First-principles data

Q: What does DFT (PBEsol) give for AlN [Fm-3m] (at 10 GPa)?
A: The V/N is 8.0 Å³ per atom.
Measurements on AlN (P63mc) at ambient pressure find a volume of 10.43 Å³/atom (diffraction).

Q: What does r2SCAN0 give for gallium antimonide-I?
A: The V/N is 28.2 Å³ per atom.

Task: estimate the DFT (PBEsol) result for rhombohedral ordered PbS0.2Se0.6Te0.2 [No. 160].
Answer: incompressibility 53 GPa

Task: estimate the TASK result for CsRbBr2 [R-3m].
Answer: theoretical minimum direct band gap 7.574 eV

Task: estimate the hybrid DFT (HSE06) result for monoclinic Ca3In6Bi2Sb [No. 12].
Answer: V/N 28.0 Å³ per atom

Q: What does rev-vdW-DF2 give for orthorhombic Ag2ZnSiSe3S [No. 31]?
A: The theoretical band-gap energy is 0.79 eV.

Q: What does DFT (r2SCAN) give for B20 chromium monosilicide?
A: The density of electronic states g(E) within roughly 0.2 eV on either side of the Fermi level is 0.960 states/eV per atom.

Task: estimate the hybrid DFT (HSE06) result for trigonal BaV2PdO8 [No. 147] (under biaxial strain of +2% in the (11-20) plane, other dimensions fixed).
Answer: theoretical band-gap energy 3.32 eV

Task: estimate the BEEF-vdW result for tetragonal AgCuHgSiSe4 [No. 82].
Answer: enthalpy of formation -0.23 eV per atom

Task: estimate the GAM result for V2CrMoPt8 [Fmmm] (remark: not the ground state; doubtful).
Answer: V/N 15.0 Å³ per atom

Task: estimate the MACE-MPA-0+D3(BJ) (machine-learned potential) result for trigonal ordered Hf0.5Zr0.5S2 [No. 164] ((0001) biaxial strain, ε = +2.25%).
Answer: V/N 22.5 Å³ per atom

Q: What does DFT (r2SCAN) give for orthorhombic ScZr4Al [No. 65]?
A: The lowest q = 0 optical phonon frequency ν_opt (minus sign if imaginary) is 91.64 cm-1.

Q: What does DFT (r2SCAN) give for HgIn2TeSe3 [Cm]?
A: The enthalpy of formation is -0.54 eV per atom.

Task: estimate the GAM result for rhombohedral CoSi (cobalt monosilicide) [No. 166].
Answer: density of electronic states g(E) within roughly 0.2 eV on either side of the Fermi level 0.771 states/eV per atom and average band velocity magnitude at EF 3.386 10⁵ m/s

Q: What does DFT (r2SCAN) give for tetragonal Cu4TiTe4 [No. 121] (+1.5% [110] uniaxial strain)?
A: The E_strained − E_unstrained is 1.287 meV/atom and the uniaxial stress (tension positive) is 1.149 GPa.

Q: What does RPA@r2SCAN give for tetragonal VTa2Mo [No. 123] (remark: doubtful: it includes the strain energy of another functional's geometry)?
A: The enthalpy of formation is -0.07 eV per atom.